Calculated properties

| Formula | Space group | System | Theory | Remark | Volume [Å³/atom] | observed |
|---|---|---|---|---|---|---|
| Hf2TiTe6 | #164 | under biaxial strain of +1% in the (0001) plane | r2SCAN+D3(BJ) | - | 29.9 | - |
| AlB2-type NbB2 | #191 | under biaxial strain of +0.8% in the (10-10) plane | hybrid DFT (HSE06) | - | 9.2 | - |
| HfSn2Se5Te | #8 | - | r2SCAN+rVV10 | - | 27.5 | - |
| LaNi2Si | #59 | - | DFT (PBEsol) | - | 17.0 | LaNi2Si (R-3m): volume = 17.63 Å³/atom (293 K, diffraction) |
| CaMgSe2 | P4/mmm | -0.5% biaxial strain in the (100) plane | PET-OMAD-S+D3(BJ) (machine-learned potential) | - | 21.8 | - |
| K3NaSe4O10 | Pm | - | DFT (PBEsol) | - | 18.2 | - |
| Sr4SeS3 | #65 | - | DFT (r2SCAN) | - | 28.4 | - |
| LaBrClI | #6 | - | DFT (r2SCAN) | - | 32.4 | - |
| RbNa2CuS2 | #139 | - | optB86b-vdW | - | 26.9 | - |
| Zr2NbC2N | #139 | - | MACE-MPA-0 (machine-learned potential) | - | 12.3 | - |
| Sr2Mg2PdPtSi4 | #21 | - | PET-OMat-S (machine-learned potential) | - | 19.8 | - |
| Li2AgAl3Te6 | #157 | - | PET-OMAD-S (machine-learned potential) | - | 26.1 | - |
| Ca3AtI5 | #146 | - | r2SCAN+D3(BJ) | - | 41.0 | - |
| CrB | Pnma | - | hybrid DFT (HSE06) | - | 8.1 | CrB (Cmcm): volume = 8.50 Å³/atom (diffraction) |
| TeO2 | #43 | under 5 GPa | DFT (r2SCAN) | - | 14.3 | TeO2 (P41212) at ambient pressure: volume = 14.66 Å³/atom (diffraction) |
| TiPd2 | #71 | - | PET-MAD-S 1.6 (machine-learned potential) | doubtful: it relaxed to a cell whose proportions differ from the given one's by over 8% | 15.2 | - |